DFT results

Formula & Symmetry & System & Method & Volume per atom [Å³/atom] & expt. \\
\hline
Be1 P1 S4 Y3 & P4̄3m, cubic & - & PBE & 22 & - \\
LiSbZr2O6 & P4/mmm & - & PBE & 14 & - \\
Ga2AlBAs4 & Pm & at 6 GPa & PET-OMat-S (machine-learned potential) & 20 & - \\
ordered Ta₀.₅Nb₀.₅C & P6̄m2, hexagonal & at 3 gigapascals & RPBE & 11 & - \\
InSc2AlN4 & P-4m2 & +0.75% biaxial strain in the (001) plane & LDA & 13 & - \\
Ge1 Si2 Sn3 & P3m1, trigonal & (101̄0) biaxial strain, ε = +0.5% & GFN1-xTB (tight binding) & 28 & - \\
fcc La & - & - & WC & 34 & volume = 37.30 Å³/atom (diffraction) \\
Ge1 Si1 V1 Zr1 & Pmm2, orthorhombic & - & PET-MAD-S 1.6 (machine-learned potential) & 16 & - \\